Calculations on zinc-blende ZnS in F-43m with Stillinger-Weber (force field) yield a V/N of 19.7 Å3/atom. Measurements on it find a volume of 19.09 Å³/atom (diffraction).